Computed values

Be2Cr in P63/mmc, -2.4% biaxial strain in the (10-10) plane, other dimensions held / DFT (PBE) (remark: doubtful) / ⟨dNN⟩: 2.162 angstrom / minimum first-shell distance around Cr: 2.412 angstrom / d_max from Cr to its first coordination shell: 2.595 angstrom
Co6 Mn1 Pt1 in P4/mmm, no. 123 / PBE+rVV10L / density of electronic states g(E) within roughly 0.2 eV on either side of the Fermi level: 1.576 states/eV per atom / spin polarisation near the Fermi level: -21.92 % / highest spin magnetic moment among all atomic sites: 1.644 μB
gallium phosphate in C2221, no. 20, uniaxial strain ε = +1.6% along [010] / DFT (PBEsol) / cell parameter a: 6.968 angstrom / unit-cell parameter b: 7.142 angstrom / c-axis lattice parameter: 6.944 angstrom / crystallographic density Dx: 3.166 g/cm^3 / ⟨dNN⟩: 1.589 angstrom / minimum first-shell distance around P: 1.541 angstrom; vs experiment: GaPO4 (C2221): a = 6.988, b = 6.962, c = 6.877 Å (powder, diffraction, on the paper's own axes); unstrained GaPO4 (orthorhombic (pseudotetragonal), C2221): density = 3.26 g/cm³ (metastable modification, X-ray density)
Ge1 Si3 Ta4 in Pmmm, no. 47 / PET-OMAD-S (machine-learned potential) / K0: 181 GPa
Al3 As2 Ga1 Sb2 in Cmm2, no. 35, +1.2% equibiaxial strain in (001) / DFT (PBEsol) / d_max from Sb to its first coordination shell: 2.641 angstrom / relative change in the (001) interplanar spacing: -1.189 %
α-PbO2-type SnO2 in Pbcn / rigid-ion Morse (force field) / volume: 12 Å³/atom; vs experiment: SnO2 (P42/mnm): volume = 11.92 Å³/atom (diffraction)
Mg1 Pb1 in Pmma, no. 51, uniaxial strain ε = +2% along [010] / PET-OMat-S (machine-learned potential) / volume: 27 Å³/atom
Mo1 N2 W1 in P3m1, no. 156, -1.5% equibiaxial strain in (10-10) / DFT (PBE) / c-axis lattice parameter: 6.257 angstrom / crystallographic density Dx: 10.88 g/cm^3 / ⟨dNN⟩: 1.974 angstrom / minimum first-shell distance around W: 1.969 angstrom / d_max from W to its first coordination shell: 2.075 angstrom / relative change in the (10-10) interplanar spacing: 2.193 %
cadmium telluride, -1.5% equibiaxial strain in (001) / Stillinger-Weber (force field) / ΔE vs. the undeformed cell: 2.312 meV/atom / average in-plane stress (σxx + σyy)/2 (tensile > 0): -0.728 GPa
cubic SRO in Pm-3m, no. 221, at a pressure of 2.5 GPa / DFT-LDA / net magnetic moment μ: 0.1 μB per atom; vs experiment: SrRuO3 (orthorhombic perovskite, Pnma) at ambient pressure: saturation moment per atom = 0.28 μB
BST50 in Amm2, no. 38, with the lattice vectors of BaCaTi2O6 / DFT (PBE) / low-frequency dielectric constant: 103; vs experiment: unstrained Ba0.5Sr0.5TiO3 (alloy, Pm-3m): static permittivity = 1164 (dielectric measurement at 1 kHz)
Ba2SrCr6O15 in C2 / PBE+U / net magnetic moment μ: 0.5 μB per atom